{"compound": "LaPbSn₂", "space_group": "P4/mmm, #123", "method": "PBEsol", "bulk modulus B [GPa]": 60}
{"compound": "Al₂AsGaSb₂", "space_group": "I4̄m2, #119", "method": "PET-OMAD-S (machine-learned potential)", "bulk modulus B [GPa]": 54}
{"compound": "B2 MgAu", "space_group": "Pm-3m", "method": "PBEsol", "bulk modulus B [GPa]": 94}
{"compound": "AsCa₃Ge", "space_group": "Pm3̄m, #221", "method": "PW91", "bulk modulus B [GPa]": 33}
{"compound": "Ga₂Ta", "space_group": "P6/mmm, #191", "method": "PBEsol", "bulk modulus B [GPa]": 149}
{"compound": "ZB AsGa", "lab value": "bulk modulus = 75 GPa (cubic)", "method": "PBEsol", "bulk modulus B [GPa]": 70}
{"compound": "TiTaAl2", "space_group": "Pmmm", "method": "PET-OMat-S (machine-learned potential)", "bulk modulus B [GPa]": 129}
{"compound": "B1 CaS", "system": "under an applied pressure of 1 GPa", "lab value": "CaS (Fm-3m): bulk modulus = 64 GPa (high-pressure equation of state)", "method": "PBEsol", "bulk modulus B [GPa]": 66}
{"compound": "GaB3P4", "space_group": "P-43m", "method": "PET-OMat-S (machine-learned potential)", "bulk modulus B [GPa]": 128}
{"compound": "Na4Mg3ZnAs4", "space_group": "I-42m", "method": "PBEsol", "bulk modulus B [GPa]": 36}
{"compound": "Cu2RhPt", "space_group": "P4mm", "method": "r²SCAN", "bulk modulus B [GPa]": 211}
{"compound": "Ba₂CuIO₂", "space_group": "R3̄m, #166", "method": "PET-OMAD-S (machine-learned potential)", "bulk modulus B [GPa]": 41}
{"compound": "ordered Nb₀.₅Ta₀.₅", "space_group": "Pm3̄m, #221", "method": "LDA", "bulk modulus B [GPa]": 204}
{"compound": "CuLi₃", "space_group": "Pm3̄m, #221", "method": "PBEsol", "bulk modulus B [GPa]": 28}
{"compound": "AgPb₃", "space_group": "Pm3̄m, #221", "method": "PBEsol", "bulk modulus B [GPa]": 55}
{"compound": "AlAsIn₂P₂", "space_group": "I4̄m2, #119", "method": "PBEsol", "bulk modulus B [GPa]": 69}